Calculations on Al1 Ta1 (#123) (uniaxially strained by +1% along [001]) with DFT (PBEsol) (remark: without LO-TO splitting) yield a highest optical phonon frequency at Γ of 294 cm⁻¹.

Calculations on Al1 Co1 Pt1 (#156) with EAM (force field) (remark: doubtful: it relaxed to a cell whose proportions differ from the given one's by over 8%) yield a volume of 13.9 Å^3/atom.

Calculations on orthorhombic barium dichloride (#62) with DFT (PBE) yield a hole effective mass (harmonic mean over directions) of 1.360 m0.

With DFT (PBE), we obtain for Br1 Cl3 Li4 (#65) (uniaxially strained by -1% along [100]) (remark: without LO-TO splitting) a highest optical phonon frequency at Γ of 398 cm⁻¹.

Calculations on rock-salt silver monochloride (#225) (+3% biaxial (110) strain at constant perpendicular cell length) with PBE+D3(BJ) yield an E_strained − E_unstrained of 11.37 meV/atom and a mean biaxial stress (tension positive) of 2.654 GPa.

With HSE06@PBE, we obtain for 4H-carborundum (ε_biax = +1.5% in the (0001) plane) a theoretical band gap Eg of 3.14 eV. In the lab, unstrained SiC (4H, P63mc) shows a band gap of 3.27 eV.

With rev-vdW-DF2, we obtain for MgSn2GeO4 (Cm) a formation energy per atom of -1.65 eV atom⁻¹.

Calculations on Sb3B5N8 (P3m1) with r²SCAN+D3(BJ) yield a DOS within ~0.4 eV of EF of 0.081 states/eV per atom.

With hybrid DFT (HSE06), we obtain for As1 Br1 Fe2 (#156) (at a pressure of 4 GPa) a theoretical band gap Eg of 0.00 eV.

Calculations on Al1 Ga5 P6 (#8) (ε_biax = +1% in the (100) plane) with HSE06@PBE yield a theoretical band gap Eg of 2.15 eV.

With DFT (LDA), we obtain for Ba2 S6 Sb1 Ti1 (#164) a mass density of 4.555 g/cm^3, an average distance from each atom to its closest neighbor of 2.629 Å, a length of lattice vector a of 6.645 Å, a c of 6.069 Å and a Sb-site bond length averaged over the 6 nearest neighbours of 2.538 Å.

With DFT (PBEsol), we obtain for alpha-lithium ferrophosphate (remark: not the ground state) a largest local spin magnetic moment μ_spin of 3.331 μB. As measured, it has an ordered moment of 3.93 μB (olivine, single crystal, for Fe, 10 K, single-crystal neutron diffraction).

With DFT (LDA), we obtain for zinc monoxide (+2% [1-100] uniaxial strain, lateral dimensions fixed) an average electron effective mass of 0.14 m0. In experiments on unstrained ZnO (P63mc), the electron mass is 0.24 mₑ.

Calculations on Ge4 Sn1 (#160) (ε_biax = +2.4% in the (010) plane) with GFN1-xTB (tight binding) yield a volume of 26.5 Å^3/atom.

With DFT (PBEsol), we obtain for Pt3Pd (Cmmm) (-1% uniaxial strain along [100]) a volume of 14.9 Å^3/atom.

With r²SCAN+rVV10, we obtain for Ge3 Pb1 Se4 (#6) (ε_biax = +1.5% in the (001) plane) a volume of 25.5 Å^3/atom.

With PET-MAD-S 1.6 (machine-learned potential), we obtain for C4 Hf3 Mo1 (#166) a formation energy per atom of -0.84 eV atom⁻¹.

Calculations on B4 Os1 Ru1 (#25) (ε_biax = +1% in the (001) plane) with MACE-MPA-0 (machine-learned potential) yield a volume of 9.1 Å^3/atom.

Calculations on FePd2PtNi4 (P4mm) (+2.25% uniaxial strain along [001]) with DFT (PBE) yield a DOS within ~0.2 eV of EF of 1.261 states/eV per atom, a spin polarisation of the electronic states near the Fermi level of -60.40 %, a largest local spin magnetic moment μ_spin of 3.034 μB, an E_strained − E_unstrained of 2.420 meV/atom and a uniaxial tensile stress (negative in compression) of 2.808 GPa.

Calculations on Mn2As (P4/nmm) (spins alternating (110) planes) with DFT (LDA) (remark: doubtful: it includes the strain energy of another functional's geometry) yield an E − EFM (FM-initialized reference) of -80.96 meV per Mn atom.

Calculations on anti-Ruddlesden-Popper Ca4Sb2O (I4/mmm) (-3% biaxial strain in the (001) plane) with PET-OMat-S (machine-learned potential) yield an E_strained − E_unstrained of 16.54 meV/atom and a mean biaxial stress (tension positive) of -3.642 GPa.

With GW (G₀W₀@PBE), we obtain for Ga3 In1 O6 (#146) a theoretical Eg^dir of 3.866 eV. Experiment gives In0.5Ga1.5O3 (alloy, monoclinic beta-Ga2O3 type (dominant), C2/m) a band gap of 4.55 eV (film).

With DFT (LDA), we obtain for CoPd (P63/mmc) a DOS within ~0.2 eV of EF of 1.006 states/eV per atom, a mean carrier speed at the Fermi energy of 3.326 10⁵ m/s, a spin polarisation of the electronic states near the Fermi level of -72.40 % and a largest local spin magnetic moment μ_spin of 1.844 μB. In the lab, CoPd (alloy, Fm-3m) shows an ordered moment of 2 μB (for Co, neutron diffuse scattering).

With DFT (PBEsol), we obtain for O6 Si2 Zr1 (#5) a min. Zr–1NN distance of 1.935 Å and a d_max from Zr to its first coordination shell of 1.951 Å.

With HSE06@PBE, we obtain for a nanosheet of tin monotelluride (uniaxial strain of +1.5% in the sheet plane, transverse to the shortest primitive vector, no Poisson relaxation) (remark: doubtful: the k-points may have missed a band edge, or a crossing of bands) a VBM depth below vacuum of 4.10 eV.

With DFT (PBE), we obtain for Al1 C1 N1 Ti1 (#160) a mass density of 4.381 g/cm^3, an average distance from each atom to its closest neighbor of 2.080 Å, a length of lattice vector a of 3.012 Å, a c of 14.60 Å and an Al-site bond length averaged over the 6 nearest neighbours of 2.110 Å.

With DFT (r2SCAN), we obtain for Ge1 Pb2 Si5 (#8) (uniaxially strained by -1% along [010]) a DOS within ~0.2 eV of EF of 0.067 states/eV per atom, an E_strained − E_unstrained of 0.905 meV/atom and a uniaxial tensile stress (negative in compression) of -1.100 GPa.

With DFT (PBEsol), we obtain for Fe1 Ni1 Pd1 Pt1 (#47) a magnetization M of 1.16 Bohr magnetons per atom.

Calculations on Ni6Si2Ge (P-6) (at 5 GPa) with DFT (PBE) yield a volume of 11.2 Å^3/atom.

With PBE+U, we obtain for Li3RuCo2O6 (C2/m) a volume of 9.4 Å^3/atom.

Calculations on Al1 N5 Sc2 Y2 (#8) (uniaxially strained by -2.4% along [100]) with DFT (PBEsol) yield a d_max from Al to its first coordination shell of 2.325 Å and an average Poisson strain of 0.639 %.

Calculations on SnGe3S4 (Pm) with rev-vdW-DF2 yield a volume of 21.9 Å^3/atom.